DFT results

- In2W2O7 (P-1, triclinic): r²SCAN ΔHf -1.91 eV per atom
- PbI2 (Pnma): r2SCAN+rVV10 density ρ 6.62 g/cm^3, energy relative to competing phases 24 meV atom⁻¹, cohesive energy of the solid 2.71 eV per atom [measured: PbI2 (P-3m1): cohesive energy 1.97 eV per atom; PbI2 (hexagonal, P-3m1): density 6160 kg/m³ (298 K)]
- Na2AlBS4 (I-4, tetragonal): HSE06 calculated minimum direct energy gap 4.86 eV
- ZnGeN2 (I-42d): a calculation of effective masses (r2SCAN on HSE06's structure, without spin-orbit coupling) averaged hole mass from the r2SCAN meta-GGA 0.86 m_e, m*_DOS,e 0.19 m_e, smallest principal value of the conduction-band effective mass tensor 0.19 m_e, electron effective mass in the heaviest direction 0.20 m_e, splitting between the lowest and next conduction bands at the conduction band minimum 1.61 eV, density of states effective mass of holes mdh 0.95 m_e
- Ta3Co (Pm-3n, cubic): r2SCAN+rVV10 magnetic moment 0.10 Bohr magnetons per atom
- Pt2GaAl2 (P-3m1, trigonal): PBE ΔHf -0.85 eV per atom
- sodium aluminum hexafluoride (P-31c, trigonal): r2SCAN+rVV10 density ρ 2.77 g/cm^3, energy relative to competing phases 23 meV atom⁻¹, cohesive energy of the solid 4.66 eV per atom [measured: Na3AlF6 (cryolite, P21/c): density 2900 kg/m³, or 2.9 g/cm³ (298 K)]
- InMo6S8 Chevrel phase: r²SCAN magnetic moment 0.00 Bohr magnetons per atom
- Rh2IrO6 (C2/m, monoclinic): r²SCAN V/N 11.0 Å^3/atom
- fluorite-type PtSn2 (Fm-3m): PBEsol electron-phonon resistivity at 300 K 11.8 μΩ-cm
- Hg3GaOF7 (P3m1): an optimally tuned hybrid (PBE-based) tuned amount of Fock exchange in the short range 16.8 %, spatial spread of the Wannier orbital on which the hybrid functional is tuned 1.26 Å²
- YB6 (Pm-3m): r2SCAN, from the optical spectrum plasma frequency of the Drude term 5.88 eV [measured: plasma energy 5.2 eV (single crystal, optical spectroscopy)]
- KBe4As3 (P4/mmm, tetragonal): r2SCAN, of the electrons alone, at long wavelengths birefringence magnitude 0.454
- TlLaSe2 (Fd-3m): r2SCAN+rVV10 ΔHf -1.64 eV per atom
- Na3VS4 (P-43n): r2SCAN+rVV10 calculated minimum direct energy gap 1.49 eV [measured: Na3VS4 (P-421c): optical gap 2.1 eV (roughly, at an unstated temperature, by diffuse reflectance, on a powder)]
- LiYSe2 (Cm, monoclinic), gap: HSE06, wavelength: 589, thickness: 500: r2SCAN with independent particles and HSE06's gap, at long wavelengths zero-frequency IPA refractive index n(0) 2.46, Δn(ω→0) in the IPA 0.068
- lutetium monoxide (Fm-3m, cubic): r²SCAN magnetic moment 0.00 Bohr magnetons per atom
- SrZn2O3 (Cmc21): DD-r2SCANH with spin-orbit coupling Eg^dir − Eg (DD-r2SCANH) 0.00 eV
- MgHfRh2 (Fm-3m, cubic), wavelength: 633, thickness: 10: PBEsol minimum plasma frequency over polarization directions 3.42 eV, middle principal plasma frequency normalised by the highest 1, reflectance (633 nm) 51 %, plasmonic quality factor −ε1/ε2 at 633 nm 0.51, CIE 1976 lightness (L*) 67, a* (+ red, − green) 4
- Cs2HfSe3 (Cmcm, orthorhombic): the Bethe-Salpeter equation (on r2SCAN's bands) BSE-calculated electron–hole binding energy of the lowest-lying spin-singlet exciton 0.564 eV, splitting between the lowest singlet and the lowest bright exciton 0.000 meV, energy difference ΔE between the first non-dark singlet state and the lowest singlet state 0.000 meV, total oscillator strength of the first bright excitonic transition 1.01 per nm³, oscillator strength of the first bright exciton along its strongest polarization direction 3.0 per nm³, ΔEST 75.8 meV
- Ti5ZnSb3 (P6_3/mcm, hexagonal): r²SCAN V/N 17.7 Å^3/atom
- CaTh2CN2 (P-3m1): r²SCAN density ρ 8.48 g/cm^3, energy relative to competing phases 38 meV atom⁻¹, cohesive energy of the solid 6.39 eV per atom
- 8H-ZnS (P63mc): r²SCAN density ρ 4.13 g/cm^3, energy relative to competing phases -599 meV atom⁻¹, cohesive energy of the solid 3.19 eV per atom [measured: ZnS (phase not stated): density 4.09 g/cm³ (300 K), cohesive energy 3.16 eV per atom]
- TiPd2 (I4/mmm, tetragonal): PBEsol density ρ 9.68 g/cm^3, D(EF) 0.69 per eV per atom
- Ta2NbRu (Fm-3m, cubic): linear response in PBEsol electron-phonon coupling strength 0.28
- CaW2B6 (Immm): r²SCAN planar-surface αs 47 %, plasmonic quality factor −ε1/ε2 at 800 nm 0.03, reflectance (800 nm) 52 %, daylight transmittance at a film thickness of 10 nm 33 %, polarised reflectance contrast ΔR at 800 nm 14 points
- Nb3Mo3Al2 (R32, rhombohedral): r2SCAN+rVV10 density ρ 7.99 g/cm^3, cohesive energy of the solid 5.97 eV per atom, D(EF) 0.934 per eV per atom
- Nb12AlSiSb2 (Fm-3), (312) surface: PBEsol surface energy 2.25 J m⁻²
- BaCdSi (Imma, orthorhombic): r2SCAN+rVV10 magnetic moment 0.00 Bohr magnetons per atom
- thallium antimonide (Pm-3m, cubic): r2SCAN+rVV10 V/N 28.3 Å^3/atom [measured: volume 28.76 Å³/atom (diffraction)]
- Ra3Ga2N4 (Pnna, orthorhombic): r²SCAN high-frequency dielectric constant 6.61, lowest Γ-point optical vibrational wavenumber 22 1/cm, frequency of the highest optical mode at the Γ point (LO–TO splitting included) 598 1/cm, average frequency of the IR-active modes 47 1/cm
- RbBeSb (P6_3/mmc, hexagonal): r²SCAN V/N 29.8 Å^3/atom